When LuGaB2O6 in R-3 is calculated with r2SCAN, the atomic volume is 9.9 Å3/atom. When ordered CdS0.25Se0.5Te0.25 in I-42m is calculated with LDA, the atomic volume is 27.8 Å3/atom. When NiAs-type AlAs (-2% uniaxial deformation along [0001]) is calculated with PBEsol, the atomic volume is 17.9 Å3/atom. Experimentally, unstrained AlAs (F-43m) has a volume of 22.67 Å³/atom (diffraction). When Sc4RhPd2Ga in R-3m is calculated with PBEsol, the atomic volume is 17.4 Å3/atom. When ordered CaNiSi0.75Ge0.25 in R3 ((0001) in-plane biaxial strain of +4.5%) is calculated with r2SCAN, the atomic volume is 20.1 Å3/atom. When Pt8Ag in I4/mmm is calculated with optPBE-vdW, the atomic volume is 16.2 Å3/atom. We ran r²SCAN+rVV10 on urea (CH4N2O) in P-421m (at 6 GPa) and found that its atomic volume is 7.2 Å3/atom. Experimentally, CH4N2O (P-421m) at ambient pressure has a volume of 9.11 Å³/atom (293 K, diffraction). When Na2Ta2Se3S in P3m1 (+1% biaxial strain in the (0001) plane) is calculated with SevenNet-l3i5 (machine-learned potential), the atomic volume is 20.5 Å3/atom. We ran r2SCAN on CoPtSi in P4/nmm (-1.5% uniaxial deformation along [001]) and found that its atomic volume is 12.5 Å3/atom. We ran HSE06 on ordered Ba0.5Sr0.5SO4 in P-3m1 and found that its atomic volume is 17.0 Å3/atom. We ran PBEsol on CoIn2TiO6 in R3 ((0001) in-plane biaxial strain of +2.25%) and found that its atomic volume is 11.5 Å3/atom. We ran GFN1-xTB (tight binding) on ordered Sn0.1875Ge0.75Si0.0625 in P3m1 and found that its atomic volume is 25.5 Å3/atom.